Ba1 Rh2 Zn1 (space group R3m), (11-20) facet, 4.4 Å thick by HISS+SOC (remark: doubtful) → calculated VBM–CBM gap 0.29 eV
Cd1 Se2 Zn1 (space group R3m), (11-20) facet, 10.3 Å thick by SOGGA → calculated VBM–CBM gap 1.39 eV [experimental value: bulk Cd1 Se2 Zn1 (alloy, F-43m): band gap = 2.1 eV (experimental value quoted from Adachi's 2009 compilation)]
P2 Pt2 Sr1 Y1 (space group P-3m1), (11-20) facet, 6.1 Å thick by DFT-HSE06 → calculated VBM–CBM gap 0.00 eV
Mg3 Pt7 (space group C2/m), (100) facet, 6.9 Å thick by DFT-HSE06 → calculated VBM–CBM gap 0.00 eV
Ag3 Mg2 Pt1 (space group P2/m) by HISS → calculated VBM–CBM gap 0.00 eV
Al1 Fe3 Ge1 (space group R-3m), (10-11) facet, 16.8 Å thick by HISS → calculated VBM–CBM gap 0.00 eV
Sc2 Se1 Si1 (space group R-3m) by HSE12s → calculated VBM–CBM gap 0.00 eV
H1 K1 S1 (space group Cmcm) by DFT-HSE06 → calculated VBM–CBM gap 4.28 eV
Ge1 Mo1 Si1 Ta2 Zr1 (space group C2) by MS-PBEl → calculated VBM–CBM gap 0.00 eV
F6 Hg1 Mn1 (space group C2/m) by HSE06+D3(BJ) (remark: doubtful: the cells may be in different spin or electronic states, so their differences needn't come from the stated change) → calculated VBM–CBM gap 4.40 eV
Ni5 V1 (space group C2/m) by DFT-r2SCAN → calculated VBM–CBM gap 0.00 eV
Au1 N1 Sr2 (space group R3m) by DFT-HSE06 → calculated VBM–CBM gap 1.21 eV
Ba1 Mg2 O8 P2 (space group P-3) by vdW-DF3-opt2 → calculated VBM–CBM gap 4.61 eV
Al5PAs4 (space group Imm2) by AM05 → calculated VBM–CBM gap 1.35 eV
Al2 Au8 Mg1 (space group C2/m), (110) facet, 7.7 Å thick by DFT-r2SCAN → calculated VBM–CBM gap 0.00 eV
Au1 O1 (space group P21/c) by r2SCAN+D3(BJ) → calculated VBM–CBM gap 0.31 eV
Hf5 Rh4 Ru1, (110) thin film, thickness of about 9 Å, with substitution of the outermost Rh by Co by SOGGA → calculated VBM–CBM gap 0.00 eV
rock salt SrS (space group Fm-3m), (110) facet, 8.4 Å thick by HISS → calculated VBM–CBM gap 3.49 eV [experimental value: bulk SrS (Fm-3m): band gap = 4.1 eV (298 K)]
Ag1 Br1 Cl1 (space group Cm), 2D form, number of layers: 4 by HISS → calculated VBM–CBM gap 0.00 eV
Rb2Pd3S4 (space group Fddd), (010) surface, 10.7 Å film by DFT-PBEsol → calculated VBM–CBM gap 0.00 eV
Nb1 Se3 (space group P21/m) by TM → calculated VBM–CBM gap 0.00 eV
Dy1 O4 V1 (space group I41/amd) by DFT-r2SCAN → calculated VBM–CBM gap 0.65 eV [experimental value: band gap = 3.65 eV (powder, diffuse reflectance)]
Pd4 Pt5 (space group I4/mmm) by HISS → calculated VBM–CBM gap 0.00 eV
Bi1 F6 Rb1 (space group R-3), (11-20) facet, 11.7 Å thick by DFT-HSE06 → calculated VBM–CBM gap 5.34 eV
Cu2 In1 Mg1 (space group P63/mmc), (11-20) facet, 10.9 Å thick by DFT-PBEsol → calculated VBM–CBM gap 0.00 eV
YScCu (space group I4mm), (110) surface, 7.0 Å film by DFT-PBEsol → calculated VBM–CBM gap 0.00 eV
O4 Pd1 Sr2 (space group Pbam), (010) facet, 4.9 Å thick by DFT-PBEsol → calculated VBM–CBM gap 0.62 eV
Ga1 Ni1 Pd1 Sc1 (space group F-43m), (110) facet, 8.7 Å thick by DFT-PBEsol → calculated VBM–CBM gap 0.00 eV
Zr6C2N3O (space group C2/m) by DFT-HSE06 → calculated VBM–CBM gap 0.00 eV
Ir1 Ru1 (space group P-3m1), (10-10) facet, 4.7 Å thick by DFT-r2SCAN → calculated VBM–CBM gap 0.00 eV
Hf2 Se3 Te1 (space group Pm) by rVV10 → calculated VBM–CBM gap 0.00 eV
BaMg2AgSi (space group I4mm), (100) surface, 4.5 Å film by DFT-HSE06 → calculated VBM–CBM gap 0.00 eV